Calculations on tetragonal manganese dioxide in #141 with PBE+D3(BJ) (remark: not the ground state) yield a largest local magnetic moment (spin contribution) of 2.760 μ_B and an energy relative to the Pnma phase of 71.83 meV/atom. Experiment gives MnO2 (rutile, P42/mnm) an ordered moment of 2.34 μB (for Mn, neutron scattering).
Calculations on tetragonal EuPd2Ge2 in #129 (+1.5% biaxial strain in the (110) plane) with DFT (PBE) yield a largest local magnetic moment (spin contribution) of 6.492 μ_B, an energy difference ΔE with respect to the unstrained lattice of 2.765 meV/atom and an average in-plane stress (tensile positive) of 1.526 GPa.
With EAM (force field), we obtain for W2Pt in Fm-3m a lowest zone-centre optic mode frequency (negative when imaginary) of 144.3 cm^-1.
Calculations on a two-dimensional crystal of ScTeCl (+1% uniaxial strain along a shortest lattice vector) with PW91 yield an electron affinity (EA) of 4.96 eV.
Calculations on tetragonal Fe3CoNi2 in #123 (+2% biaxial strain in the (001) plane, other dimensions held) with MEAM (force field) yield an energy difference ΔE with respect to the unstrained lattice of 11.07 meV/atom and an average in-plane stress (tensile positive) of 7.343 GPa.
Calculations on orthorhombic dicobalt silicide (spins ferromagnetic) with r2SCAN meta-GGA yield a net magnetic moment μ of 0.51 μB per atom.
Calculations on orthorhombic FeGeSi in #46 (spins ferromagnetic) with DFT (PBEsol) yield a cell length a of 4.795 Å, a cell parameter along the b axis of 5.679 Å, a unit-cell parameter c of 5.671 Å, a ρ of 6.735 g cm⁻³ and a mean nearest-neighbour (NN) spacing of 2.425 Å.
Calculations on MnNiP2 in P-3m1 with SevenNet-l3i5 (machine-learned potential) yield a lowest zone-centre optic mode frequency (negative when imaginary) of 126.4 cm^-1.
With PW91, we obtain for rutile magnesium fluoride a calculated energy gap of 7.15 eV. In the lab, it shows an optical gap of 11.8 eV (single crystal).
Calculations on tetragonal strontium nickel tungstate in #87 with BLYP yield a net magnetic moment μ of 0.20 μB per atom.
With PET-OMAD-S+D3(BJ) (machine-learned potential), we obtain for rhombohedral Al2PAs in #160 (-3.6% biaxial strain in the (11-20) plane) an energy difference ΔE with respect to the unstrained lattice of 25.94 meV/atom and an average in-plane stress (tensile positive) of -5.607 GPa.
Calculations on orthorhombic molybdenum(VI) oxide in #63 (+3% biaxial strain in the (010) plane, other dimensions held) with rev-vdW-DF2 yield a mean nearest-neighbour (NN) spacing of 1.824 Å, a shortest Mo nearest-neighbour distance of 1.678 Å and a d_max from Mo to its first coordination shell of 1.678 Å.
Calculations on pyrochlore bismuth ruthenate (-0.5% biaxial strain in the (001) plane) with DFT-LDA (remark: doubtful: the gap is so narrow that the bands may be crossed or inverted) yield a calculated energy gap of 0.02 eV.
Calculations on monoclinic In2Sb2AlP5 in #8 with PET-OMat-S (machine-learned potential) (remark: doubtful) yield a lowest zone-centre optic mode frequency (negative when imaginary) of 39.34 cm^-1.
With DFT (PBE), we obtain for monoclinic HZO in #7 (+1.5% biaxial strain in the (001) plane) (remark: doubtful) a CBM effective mass of 1.64 m_0.
With DFT (PBE), we obtain for tetragonal KNa2AgO2 in #107 a ΔEf of -1.06 eV atom⁻¹.